formula; space group; case; method; result; experiment
CsSmGeSe4; #19; -; PBE+D3; "a 6.701 Å; cell length b 7.045 Å; lattice parameter c 18.297 Å"; a = 6.707, b = 7.067, c = 18.334 Å (298 K, diffraction, on the paper's own axes)
delafossite palladium cobaltate; -; -; DFT (PBEsol); atomic volume 10.1 Å³/atom; -
neodymium phosphate (NdPO4); #14; -; BEEF-vdW; bulk modulus B 108 GPa; bulk modulus = 127 GPa (polycrystal)
Sr2ZnSn2OS6; #113; -; LAK; calculated minimum vertical gap between the valence and conduction bands 2.73 eV; band gap = 3.52 eV
zinc blende copper(I) chloride; -; single point on the r2SCAN geometry; mBJ; calculated E_gap 1.77 eV; band gap = 3.3 eV
L21 Co2FeSi; -; -; RPBE; atomic volume 11.4 Å³/atom; -
cubic silicon pyrophosphate; #205; -; PBE+D3; E_form -2.28 eV atom⁻¹; -
manganese tungstate (MnWO4); #13; -; AM05; "second-order elastic constant C33 268 GPa; second-order elastic constant C44 66.9 GPa; second-order elastic constant C66 40.0 GPa"; -